Calculated properties

MgZnO2(11-20) slab (R-3m), 6.1 Å film / PBE / mean distance to the nearest neighbour 2.010 Å / distance between the film's outermost nuclei 4.547 Å / shortest distance between two atoms 1.986 Å
cubic Mg2Si / r²SCAN / computed band gap 0.4 eV [measured: band gap 0.77 eV (extrapolated to 0 K)]
In2AlAs2Sb(0 1 0) slab (Imm2), 6.4 Å film / r²SCAN / mean distance to the nearest neighbour 2.611 Å / distance between the film's outermost nuclei 4.946 Å / shortest distance between two atoms 2.502 Å
GaGeTe (R-3m), sheet, 1 layer / PBE+D3(BJ) / ionization potential 5.0 eV
RhCo (P63/mmc), (10-10) surface, 9.1 Å film / PBEsol / computed band gap 0.0 eV
wurtzite BN(10-10) slab, 13.3 Å film / PBE0@PBE / electron affinity 1.6 eV [measured: BN (cubic, F-43m): electron affinity -0.3 eV]
BiAs (R3m) / PBEsol / volume 27 Å³/atom
Nb3SnSe2S6, ultrathin sheet / PBEsol / mean distance to the nearest neighbour 2.493 Å / height between the outermost atoms 3.276 Å / lattice constant a 7.102 Å / mean distance from S to its 3 nearest neighbours 2.499 Å / mean distance from Se to its 3 nearest neighbours 2.624 Å
KAgIn2Se4 (I-4) / PBE (remark: doubtful: the cell and its end members may not have kept one structure) / energy of mixing from AgInSe2 and KInSe2 in the I-42d structure 49.10 meV/atom
HfN(10-10) slab (P6_3/mmc), 10.9 Å film / PBEsol (remark: doubtful: it includes the strain energy of another functional's geometry) / surface energy 2.4 J/m2
Pb6S3Se2Te (C2/m) / PBE (remark: doubtful) / hole mass (harmonic mean over directions) 0.105 m_e
HfZr3O8 (I-42m), neutral Zr vacancy (V_Zr) (site 2 of 2), 24-atom cell, from the pure elements / PBEsol / formation energy 17.0 eV